HSE06 hybrid DFT gives CoAl2O4 in Fd-3m a computed minimum direct band gap of 5.19 eV. As measured, CoAl2O4 (Fd-3m) has a band gap of 3.9 eV (powder, nanostructure, diffuse reflectance).
HSE06 hybrid DFT gives InAlO3 in P63/mmc a computed minimum direct band gap of 4.44 eV, a ρ of 5.83 g/cc and a ΔE vs. competing phases of 36 meV per atom.
HSE06 hybrid DFT predicts that Ba₂SiTe₄ in P2₁/m, No. 11 has a computed minimum direct band gap of 1.90 eV and a computed electronic band gap E_g with SOC included of 1.67 eV.
HSE06+D3 gives POBr3 in Pnma a computed minimum direct band gap of 4.58 eV, a ρ of 3.48 g/cc and a ΔE vs. competing phases of 0 meV per atom. Measurements on POBr3 (phase not stated) find a density of 3.342 g/cm³ (194 K).
HSE06 hybrid DFT predicts that Ba₆N₃Br₂F in C2/m, No. 12 has a computed minimum direct band gap of 1.95 eV.
HSE06 hybrid DFT predicts that Sr₂Mg₃H₁₀ in C2/m, No. 12 has a computed minimum direct band gap of 4.16 eV.
HSE06 hybrid DFT gives Sr₂SnS₄ in Ama2, No. 40 a computed minimum direct band gap of 3.60 eV.
HSE06 hybrid DFT gives Cu₂InBS₄ in I4̄, No. 82 a computed minimum direct band gap of 2.44 eV.
HSE06 hybrid DFT gives Ca₄N₂ClF in R3̄m, No. 166 a computed minimum direct band gap of 3.32 eV.
HSE06 hybrid DFT gives LiZn₂InSe₄ in I4̄2m, No. 121 a computed minimum direct band gap of 2.50 eV.
HSE06 hybrid DFT predicts that orthorhombic Sb₂Se₃ in Pnma, No. 62 has a computed minimum direct band gap of 1.43 eV. Experiment gives Sb2Se3 (Pnma) a smallest direct gap of 1.17 eV (orthorhombic, 298 K).
HSE06 hybrid DFT predicts that InSiTe₃ in P3̄1m, No. 162 has a computed minimum direct band gap of 1.26 eV and a computed electronic band gap E_g with SOC included of 0.81 eV.
HSE06 hybrid DFT gives CuGa₃P₂Se₂ in P4̄m2, No. 115 a computed minimum direct band gap of 1.57 eV.
HSE06 hybrid DFT gives spinel MgSc₂S₄ a computed minimum direct band gap of 2.61 eV. When MgSc2S4 (Fd-3m) is measured, the band gap is 3.0 eV (powder, 300 K, optical).
HSE06 hybrid DFT gives Ba₂PtB₁₀ in Pbam, No. 55 a computed minimum direct band gap of 0.21 eV and a computed electronic band gap E_g with SOC included of 0.18 eV.
HSE06 hybrid DFT gives CaHfS₃ in Pnma, No. 62 a computed minimum direct band gap of 2.34 eV.
HSE06 hybrid DFT predicts that NaInSn₂ in P2₁2₁2₁, No. 19 has a computed minimum direct band gap of 0.76 eV and a computed electronic band gap E_g with SOC included of 0.40 eV.
HSE06 hybrid DFT gives In2V2O7 in C2/m a computed minimum direct band gap of 2.52 eV, a ρ of 5.05 g/cc and a ΔE vs. competing phases of 17 meV per atom.
HSE06 hybrid DFT gives Mg₅VO₆ in C2/m, No. 12 a computed minimum direct band gap of 3.33 eV, a ρ of 3.94 g/cc and a ΔE vs. competing phases of 7 meV per atom.
HSE06 hybrid DFT gives Sr₂Fe(CN)₂ in Ibam, No. 72 a computed minimum direct band gap of 1.61 eV and a computed electronic band gap E_g with SOC included of 1.46 eV.
HSE06 hybrid DFT gives Sr₂(O₂)F₂ in C2/m, No. 12 a computed minimum direct band gap of 6.10 eV.
r2SCAN+U gives Ni₂O(SO₄) in C2/m, No. 12 a computed minimum direct band gap of 2.75 eV.
HSE06 hybrid DFT gives Sr3SiO in Pnma a computed minimum direct band gap of 0.70 eV. When Sr3SiO (Pnma) is measured, the band gap is 0.84 eV (powder, diffuse reflectance).
HSE06 hybrid DFT predicts that K₂ZnCr₄O₁₄·2H₂O in P1̄, No. 2 has a computed minimum direct band gap of 4.14 eV.